DFT (PBEsol) gives TaW5Mo [Fmm2, no. 42] an atomic volume of 15.9 Å³ per atom.
DFT (r2SCAN) gives MgGe2SnSe4 [Cmmm, no. 65] an atomic volume of 23.2 Å³ per atom.
EAM (force field) predicts that WPt5Cu4 [P4/mmm, no. 123] has an atomic volume of 13.6 Å³ per atom.
rVV10 predicts that PbSnSe2 [R3m] has an atomic volume of 30.3 Å³ per atom.
DFT (PBEsol) predicts that Fr3K2AgSbP [R3m] has an atomic volume of 38.1 Å³ per atom.
r2SCAN+rVV10 predicts that RhSbO4 [P21/c] has an atomic volume of 11.1 Å³ per atom.
In experiments on CuInS2 (I-42d), the volume is 21.20 Å³/atom (diffraction). PET-MAD-S 1.6+D3(BJ) (machine-learned potential) gives CuInS2 [R3m, no. 160] an atomic volume of 20.8 Å³ per atom.
PET-OMat-S (machine-learned potential) predicts that Lu3NiGa2InGe2 [Amm2] has an atomic volume of 19.4 Å³ per atom.
PET-OMAD-S (machine-learned potential) predicts that monoclinic Sr2ScSbO6 has an atomic volume of 12.9 Å³ per atom.
PET-MAD-S 1.6 (machine-learned potential) gives ZrTi2Te4 [C2/m] an atomic volume of 26.1 Å³ per atom.
PET-OMat-S (machine-learned potential) gives Fe5Ir7 [Cmmm, no. 65] (remark: not the ground state) an atomic volume of 12.9 Å³ per atom.
DFT (PBEsol) gives Si2CGe [Fmm2, no. 42] an atomic volume of 16.3 Å³ per atom.
PET-OMAD-S (machine-learned potential) gives Au2SnBi [P-6m2] an atomic volume of 23.9 Å³ per atom.
PET-OMat-S (machine-learned potential) predicts that Zr3Fe2Ir [P4/mmm, no. 123] has an atomic volume of 16.7 Å³ per atom.
MACE-MPA-0 (machine-learned potential) predicts that YInAl2 [P4/mmm, no. 123] has an atomic volume of 21.3 Å³ per atom.
r2SCAN+D4 predicts that CsRbSr2Sb2 [P4mm, no. 99] has an atomic volume of 46.8 Å³ per atom.
SOGGA gives CaMgAgGaSe4 [I-4, no. 82] an atomic volume of 26.8 Å³ per atom.
DFT (r2SCAN) gives AlPTe2Se2 [P1, no. 1] an atomic volume of 30.6 Å³ per atom.
DFT (r2SCAN) predicts that Ag2HgO4 [I41/a, no. 88] has an atomic volume of 12.9 Å³ per atom.
DFT (LDA) predicts that ZnSnSb2 [I-42d] has an atomic volume of 30.1 Å³ per atom.
hybrid DFT (HSE06) gives Ca2Mg10AlIn2Ga [C2, no. 5] an atomic volume of 23.7 Å³ per atom.
PET-OMat-S (machine-learned potential) gives Ru2AgNi3 [Pm, no. 6] an atomic volume of 13.1 Å³ per atom.
DFT (r2SCAN) gives Ag8Sn [I4/mmm] an atomic volume of 18.0 Å³ per atom.
DFT (r2SCAN) gives Fe2Ge [I4/mmm, no. 139] an atomic volume of 12.7 Å³ per atom.